{"compound": "Al2O3", "space_group": "R-3m", "method": "r²SCAN", "V/N [A^3/atom]": 11, "experimental value": "Al2O3 (R-3c): volume 8.48 Å³/atom (diffraction)"}
{"compound": "GaO(OH)", "space_group": "R3m", "method": "r2SCAN+rVV10", "heat of formation [eV/atom]": -1.7, "experimental value": "GaO(OH) (Pnma): formation enthalpy -705.1 kJ/mol (powder, from solubility measurements and heat-capacity entropy)"}
{"compound": "NaSc6HfTa2C6F6", "space_group": "C2/m", "method": "r²SCAN", "magnetic moment [μB/atom]": 0.0}
{"compound": "TiMnP", "space_group": "Pnma", "method": "r²SCAN", "maximum on-site magnetic moment [Bohr magnetons]": 2.33, "magnetization [T]": 0.61, "abs((N_↑ − N_↓)/(N_↑ + N_↓)) at EF [%]": 54, "energy of the lowest non-ferromagnetic order relative to the ferromagnetic state [meV per magnetic atom]": 38}
{"compound": "Ti9O2N8", "space_group": "R-3m", "method": "r²SCAN", "magnetic moment [μB/atom]": 0.0}
{"compound": "Cs2TeSe3", "space_group": "P21/c", "method": "r2SCAN+rVV10", "V/N [A^3/atom]": 40}
{"compound": "CsB2C4N", "space_group": "Amm2", "system": "(100)-oriented surface", "method": "r2SCAN+rVV10", "work function φ [eV]": 1.5}
{"compound": "CaCu2TiO4", "space_group": "P2/c", "system": "(001)-oriented surface", "method": "r²SCAN", "surface energy γ [J/m^2]": 0.5}
{"compound": "CuIr7O17", "space_group": "P-1", "method": "r²SCAN", "B0 [GPa]": 225}
{"compound": "Al5As3S3", "space_group": "Pc", "method": "HSE", "theoretical direct band gap [eV]": 2.47}
{"compound": "Mg2RuO4", "space_group": "P4_122", "method": "HSE", "theoretical direct band gap [eV]": 1.14, "theoretical Eg^SOC [eV]": 1.03}
{"compound": "Mg15BeO16", "space_group": "P4_2/mmc", "method": "r2SCAN0", "heat of formation [eV/atom]": -2.2}
{"compound": "NaGaSe2", "space_group": "I-42d", "method": "r2SCAN+rVV10", "minimum CB to CB+1 separation ΔE_min around the CBM [eV]": 1.32, "minimum directional electron effective mass [m₀]": 0.24, "heaviest principal electron mass [m₀]": 0.25, "energy of the lowest opposite-spin conduction state above the conduction band minimum [eV]": 0.00, "energy of the next band above the CBM at the same k-point, relative to the CBM [eV]": 1.40, "closest approach in energy of the top valence band to the next lower band around the VBM [eV]": 0.52}
{"compound": "ZnAlAsS", "space_group": "R3m", "method": "DD-r2SCANH with spin-orbit coupling", "theoretical bandgap energy [eV]": 2.5}
{"compound": "SiSe", "space_group": "Cmc2_1", "method": "HSE", "theoretical bandgap energy [eV]": 1.0}
{"compound": "Ta13ZnC14", "space_group": "R-3", "method": "r²SCAN", "G [GPa]": 219, "Young modulus [GPa]": 536}
{"compound": "CsAsO3", "space_group": "P2_1/c", "method": "r2SCAN+rVV10", "B0 [GPa]": 26}
{"compound": "La2Bi4O9", "space_group": "P1", "method": "r²SCAN", "heat of formation [eV/atom]": -2.1}
{"compound": "KZn3InSe5", "space_group": "P2_12_12_1", "method": "r²SCAN", "V/N [A^3/atom]": 25}
{"compound": "Au5Zn", "space_group": "Cmmm", "system": "(151)-oriented surface", "method": "r²SCAN", "surface energy γ [J/m^2]": 0.9}
{"compound": "Ba2As7Br", "space_group": "P21/m", "system": "(001) surface", "method": "r²SCAN", "valence band maximum below the vacuum level [eV]": 4.2}
{"compound": "ReIrSi2", "space_group": "P2_1", "method": "r²SCAN", "B0 [GPa]": 205}
{"compound": "K2FeAlO4", "space_group": "C222_1", "system": "(001)-oriented surface", "method": "r2SCAN+U", "surface energy γ [J/m^2]": 1.2}
{"compound": "Cu15In8Al8RhS32", "space_group": "P2", "method": "r2SCANh", "heat of formation [eV/atom]": -0.8}
{"compound": "WGe", "space_group": "P2_13", "system": "(110)-oriented surface", "method": "r²SCAN", "surface energy γ [J/m^2]": 1.7}
{"compound": "AcTa2Ru3", "space_group": "P4/mmm", "method": "r²SCAN", "magnetic moment [μB/atom]": 0.0}
{"compound": "Cs4Mg3H10", "space_group": "I4/mmm", "method": "r2SCAN+rVV10", "V/N [A^3/atom]": 17}
{"compound": "La3Si", "space_group": "Cmcm", "method": "r²SCAN", "magnetic moment [μB/atom]": 0.0}
{"compound": "Ag", "space_group": "P-3m1", "method": "r2SCAN+rVV10", "Wulff-averaged surface energy [J/m^2]": 0.92, "Wulff area ratio A_{hkl}/A_total for the dominant form [%]": 38, "flatness of the Wulff construction": 1.66, "elongation of the Wulff shape": 1, "ECS sphericity": 0.87, "energy of formation of a 5 nm nanocrystal [eV/atom]": 0.239, "experimental value": "Ag (Fm-3m): mean surface energy 1.14 J/m² (crystal-vapor)"}
{"compound": "ordered Mg0.75Zn0.25O", "space_group": "P4/mmm", "system": "chromium-for-magnesium substitution", "method": "r2SCAN, against HSE06's band edges", "donor energy level below the bottom of the conduction band [eV]": 0.44, "energy depth of the deepest Cr-related level [eV]": 0.48}
{"compound": "Ac4SbSi2O8F", "space_group": "P2_1/m", "method": "r²SCAN", "V/N [A^3/atom]": 18}
{"compound": "Rh5Ge3", "space_group": "P6_3/mcm", "system": "(10-12)-oriented surface", "method": "r²SCAN", "surface energy γ [J/m^2]": 1.2}